First-principles data

PET-MAD, on structures that it relaxed and DFT didn't run on MgFeIr2 (Fm-3m, no. 225), (1 1 0) facet (remark: on (110), next to Fe and Ir) finished: activation energy for dissociative chemisorption of N2(g) (ML potential energies and geometries) = 0.86 eV, activation energy for N2* dissociation (ML potential energies and geometries) = 1.55 eV, transition-state energy for N2 dissociation (MLIP energies and geometries) = 0.86 eV
r²SCAN+rVV10 run on cadmium hydroxyfluoride (Pnma, no. 62), (0 1 0) facet, atoms: as cut, against: Si finished: semilocal IP = 7.05 eV, semilocal EA = 4.56 eV
r2SCAN run on Ta3W (Immm, no. 71) finished: bulk modulus K = 227 GPa
r²SCAN+rVV10 run on magnesium antimonate (P4_2/mnm, no. 136) finished: bulk modulus K = 192 GPa
r2SCAN run on Zr3Si4SbSe (Amm2, no. 38) finished: modulus of rigidity (G) = 90 GPa, tensile modulus = 216 GPa
r²SCAN+rVV10 run on KSr4Ti2Ta6Ru16Sn8 (I4mm, no. 107) finished: ΔH_f = -0.49 eV atom⁻¹
r²SCAN, harmonic run on Sr4H2O3 (R-3m, no. 166) finished: r2SCAN frequency of the lowest optical mode at Γ (negative values denote imaginary frequencies) = 69 cm⁻¹, ω_max(Γ) (r2SCAN, no LO-TO splitting) = 1071 cm⁻¹, r2SCAN minimum phonon frequency ω_min over cell-doubling modes (< 0 if imaginary) = 32 cm⁻¹, softest unstable phonon frequency calculated with the r2SCAN functional (negative, or 0 if there is none) = 0 cm⁻¹, highest lattice vibrational frequency from the r2SCAN meta-GGA = 1120 cm⁻¹, mode-averaged phonon frequency ω_avg from the r2SCAN meta-GGA = 355 cm⁻¹
HSE06 run on Bi2TeO6 (Aea2, no. 41) finished: mean atomic volume = 13.5 Å³/atom
r2SCAN run on Sc6Zr2C7 (Fm-3m, no. 225) finished: modulus of rigidity (G) = 103 GPa, tensile modulus = 253 GPa
r2SCAN run on potassium thorium phosphate (R-3c, no. 167) finished: D_calc = 4.13 g/cm3, decomposition energy (negative if stable) = 53 meV atom⁻¹, atomisation energy per atom = 6.25 eV atom⁻¹ [measured: KTh2(PO4)3 (monoclinic, Cc): density 5.451 g/cm³ (X-ray diffraction)]
r²SCAN+rVV10, with faces that a learned potential relaxed and DFT didn't run on Bi3Ga5O12 (Ia-3d, no. 230) finished: formation energy of a 5 nm nanoparticle from MLIP-relaxed slabs (no DFT relaxation) = -1.731 eV atom⁻¹
r2SCAN run on In17RuMo2SbO36 (P1, no. 1) finished: mean atomic volume = 12.2 Å³/atom
r2SCAN run on Al5O8 (P6_3mc, no. 186) finished: mean atomic volume = 9.1 Å³/atom
r2SCAN run on La3SbN2 (Cmcm, no. 63) finished: mean atomic volume = 25.5 Å³/atom
r2SCAN run on TiTa8N (P4/nmm, no. 129) finished: net magnetization = 0.00 μB per atom
r2SCAN run on SrMnSiO5 (C2/c) finished: maximum atomic magnetic moment μ_max = 2.33 μB, spontaneous magnetization = 0.00 T, energy by which FM order is favored over the best competing order = -58 meV per magnetic atom
r2SCAN run on CaZnS2 (Pna2_1, no. 33), (0 1 0) facet finished: γ_surf = 0.45 J/m^2
r2SCAN run on CaSc4InN3 (Cmcm, no. 63) finished: D_calc = 4.19 g/cm3, decomposition energy (negative if stable) = 104 meV atom⁻¹, atomisation energy per atom = 5.42 eV atom⁻¹, DOS at the Fermi level = 0.25 per eV per atom
r2SCAN run on Li2PdAl (P4_2/mmc, no. 131), (1 1 2) facet finished: γ_surf = 1.02 J/m^2
r2SCAN run on Hf2NbC2 (C2/c, no. 15) finished: bulk modulus K = 196 GPa
r²SCAN+rVV10 run on MoSi7Se8S8 (P1) (remark: the magnetic order is undecided) finished: net magnetization = 0.08 μB per atom
r2SCAN run on LuNi (Cmcm, no. 63) finished: ΔH_f = -0.44 eV atom⁻¹ [measured: LuNi (phase not stated): formation enthalpy -95 kJ/mol, or -0.49 eV/atom (298 K, high temperature calorimetry)]
r2SCAN run on Ta2MnSi6 (Immm, no. 71) finished: bulk modulus K = 170 GPa
r2SCAN run on zinc cyanamide (I-4m2, no. 119), (1 0 0) facet finished: γ_surf = 0.54 J/m^2
HSE06 run on RbCuZrSeS2 (Cmcm) finished: ΔH_f = -1.39 eV atom⁻¹
r2SCAN run on Ti2MnFe (Fm-3m, no. 225), NM calculation finished: bulk modulus K = 200 GPa
r2SCAN run on Gd7Rh17 (P-43m, no. 215) finished: mean atomic volume = 17.5 Å³/atom
r2SCAN run on pyrochlore Gd2Mo2O7 (remark: the magnetic order is undecided) finished: maximum atomic magnetic moment μ_max = 6.85 μB, spontaneous magnetization = 1.51 T, energy by which FM order is favored over the best competing order = 0.0 meV per magnetic atom [measured: ordered moment 5.7 μB (pyrochlore, for Gd, saturation value, neutron diffraction), saturation moment per atom 1.436 μB (cubic pyrochlore, powder, 2.5 K, magnetisation)]
r2SCAN run on La3InO6 (Cmc2_1, no. 36) finished: net magnetization = 0.00 μB per atom
r2SCAN run on RbY20Ge18Te2 (Cmmm, no. 65) finished: ΔH_f = -1.01 eV atom⁻¹
r2SCAN run on AgFeSe2 (Ibam, no. 72) finished: D_calc = 5.67 g/cm3, decomposition energy (negative if stable) = -33 meV atom⁻¹, atomisation energy per atom = 3.47 eV atom⁻¹
r²SCAN+rVV10, averaged at 300 K run on Sn(SO4)F2 (P21/c) finished: average effective mass of holes = 7.34 m_e